First-principles data

We ran DFT (PBEsol) on CdZnSe2 (P63mc) (on the lattice of HgZnSe2) (remark: without LO-TO splitting) and found that its highest Γ-point phonon frequency is 228 cm-1.

When HgMg2STe2 (P3m1, no. 156) is calculated with PET-OMat-S (machine-learned potential) (remark: without LO-TO splitting), the highest Γ-point phonon frequency is 332 cm-1.

We ran PET-MAD-S 1.6 (machine-learned potential) on BiSbSe4 (P-6m2) (remark: without LO-TO splitting) and found that its highest Γ-point phonon frequency is 194 cm-1.

When MgCoO2 (P3m1, no. 156) is calculated with SevenNet-0 (machine-learned potential) (remark: without LO-TO splitting), the highest Γ-point phonon frequency is 491 cm-1.

We ran DFT (PBE) on MgZnO2 (R3m, no. 160) (+3% biaxial strain in the (0001) plane) (remark: without LO-TO splitting) and found that its highest Γ-point phonon frequency is 511 cm-1.

When B2 YZn (Pm-3m, no. 221) (+2% biaxial strain in the (111) plane, other dimensions held) is calculated with PET-MAD-S 1.6 (machine-learned potential) (remark: without LO-TO splitting), the highest Γ-point phonon frequency is 141 cm-1.

We ran r2SCAN meta-GGA on a sheet of MoTe2 (remark: without LO-TO splitting) and found that its highest Γ-point phonon frequency is 293 cm-1.

When YScGaN3 (Imm2, no. 44) is calculated with SevenNet-l3i5 (machine-learned potential) (remark: without LO-TO splitting), the highest Γ-point phonon frequency is 594 cm-1.

When AlB2-type LuB2 (P6/mmm) is calculated with DFT (PBEsol) (remark: without LO-TO splitting), the highest Γ-point phonon frequency is 703 cm-1.

When Ca3AsSb (Pm-3m) (+1.2% uniaxial strain along [110]) is calculated with DFT (PBEsol) (remark: without LO-TO splitting), the highest Γ-point phonon frequency is 317 cm-1.

We ran r2SCAN meta-GGA on silver orthovanadate (Ag3VO4) (C2/c, no. 15) (remark: without LO-TO splitting) and found that its highest Γ-point phonon frequency is 818 cm-1. As measured, it has a highest zone-centre phonon of 822 cm⁻¹ (powder, 295 K, Raman spectroscopy).

We ran CHGNet 0.3.0 (machine-learned potential) on a nanosheet of tantalum disulfide (TaS2) (+0.8% biaxial strain in its plane) (remark: without LO-TO splitting) and found that its highest Γ-point phonon frequency is 326 cm-1.